Relaxed structures from a DFT study of ZnSe (F-43m) with Ga on 6.25% of the Zn sites (1.4×10²¹ cm⁻³); periodic array of neutral dopants, at the undoped r2SCAN lattice

They can include metastable forms, forms that only their symmetry keeps from distorting, and reference structures, such as a clean host or a free molecule. Many lattices were held, and may come from another functional.

A doped cell (GaZn15Se16, net moment 0.9 μB), relaxed in r2SCAN on the undoped crystal's lattice:
{"group": "I-43m", "cell": {"a": 11.333}, "sites": [["Ga", "2a", 0, 0, 0], ["Se", "8c", 0.1308, 0.1308, 0.1308], ["Se", "24g", 0.124, 0.124, 0.6254], ["Zn", "6b", 0, 0, 0.5], ["Zn", "24g", 0.0001, 0.2521, 0.7479]]}
